Crystal & Space group & Case & Theory & Remark & Result & measured \\
\hline
La2PBr2 & P-3m1 & - & r2SCAN+D3(BJ) & - & lattice constant a 4.248 Å; lattice constant c 10.05 Å; density 4.954 g/cm³; mean distance to the nearest neighbour 3.000 Å & - \\
Cu$_{2}$ZnSiTe$_{3}$S & Pc, #7 & - & hybrid DFT (HSE06) & - & theoretical band gap 1.27 eV & - \\
CO$_{2}$ & Pbcn, #60 & 6 GPa & EV93 & doubtful & electron effective mass 2.31 m_e & - \\
Zr5PtFe4 & P4/mmm & spins alternating (100) planes & DFT (PBEsol) & - & magnetic moment 0.00 μB/atom & - \\
ScCuOTe & R$\bar{3}$m, #166 & - & SevenNet-0 (machine-learned potential) & - & elastic constant C44 35.91 GPa; Poisson's ratio (Hill average) 0.362; longitudinal speed of sound in a polycrystal 4.392 km/s; transverse speed of sound in a polycrystal 2.041 km/s; elastic Debye temperature 263.9 K & - \\
SbAlPAs & R3m, #160 & - & r2SCAN+rVV10 & - & volume 24.4 Å³/atom & - \\
WMoRuCo$_{5}$ & C2, #5 & -1.6% uniaxial strain parallel to [010] & DFT (PBEsol) & - & volume 11.5 Å³/atom & - \\
SC16 GaAs & Pa-3 & - & HISS & - & theoretical smallest direct gap 0.336 eV & GaAs (sphalerite, F-43m): band gap = 1.43 eV (at Γ) \\
SbAlO3 & Cm & - & hybrid DFT (HSE06) & - & volume 12.0 Å³/atom & - \\
Fe6CGe2 & P-62m & - & AM05 & - & density of states within about 0.2 eV of the Fermi level 0.769 states/eV per atom; spin polarisation near the Fermi level -64.91 %; largest spin moment on one atom 2.083 μB & - \\
CrPtF$_{6}$ & P$\bar{1}$, #2 & - & hybrid DFT (HSE06) & - & formation energy -2.12 eV/atom & - \\
CoPtNi4 & C2/m & - & MACE-MPA-0 (machine-learned potential) & - & bulk modulus 219 GPa & - \\
YSn$_{3}$ & Cmcm, #63 & 2 GPa & DFT (PBEsol) & - & elastic Debye temperature 261.0 K & YSn3 (Pm-3m) at ambient pressure: Debye temperature = 210 K (calorimetric) \\
Ba$_{2}$Co$_{3}$P$_{3}$ & Immm, #71 & - & MACE-MPA-0 (machine-learned potential) & - & bulk modulus 66 GPa & - \\
LaCuSb$_{2}$O$_{7}$Cl & P4/mmm, #123 & 6 GPa & PBEsol+SOC & - & largest spin moment on one atom 0.550 μB; largest orbital moment on one atom, in size 0.037 μB & - \\
NaCuSe & Cmme, #67 & +2% (001) biaxial strain & DFT (PBEsol) & - & lattice constant a 6.984 Å; lattice constant b 8.710 Å; lattice constant c 4.779 Å; density 3.782 g/cm³; mean distance to the nearest neighbour 2.487 Å; shortest distance from Cu to its first shell of neighbours 2.254 Å & - \\
ordered Hf$_{0.5}$Zr$_{0.5}$C & P4/mmm, #123 & - & vdW-DF-C09 & - & density of states within about 0.2 eV of the Fermi level 0.141 states/eV per atom & - \\
Sc$_{6}$TiV$_{3}$Ag$_{2}$ & I4mm, #107 & - & DFT (r2SCAN) & not the ground state; doubtful & density of states within about 0.4 eV of the Fermi level 0.892 states/eV per atom; spin polarisation near the Fermi level -28.58 %; largest spin moment on one atom 2.827 μB & - \\
ZnGaAlS$_{4}$ & I$\bar{4}$, #82 & 1 GPa & DFT (PBEsol) & - & hole mass (harmonic mean over directions) 0.487 m_e & - \\
HfZrTaTe6 & P3m1 & - & MN12-SX & - & density of states within about 0.2 eV of the Fermi level 0.252 states/eV per atom & - \\
ZrSi$_{3}$C$_{4}$ & Amm2, #38 & lattice parameters set to TiSi$_{3}$C$_{4}$ values & DFT (r2SCAN) & - & theoretical smallest direct gap 1.950 eV & - \\
La$_{2}$InTe & R$\bar{3}$m, #166 & chemically ordered, C2/m & MACE-MPA-0 (machine-learned potential) & - & energy relative to the R-3m order 0.000 meV/atom & - \\
Na$_{2}$Nb$_{2}$Se$_{3}$S & P3m1, #156 & - & hybrid DFT (HSE06) & - & formation energy -1.22 eV/atom & - \\
Au$_{2}$HgGeS$_{4}$ & Pmn2$_{1}$, #31 & - & MACE-MPA-0+D3(BJ) (machine-learned potential) & without LO-TO splitting & highest zone-center phonon 339 cm-1 & - \\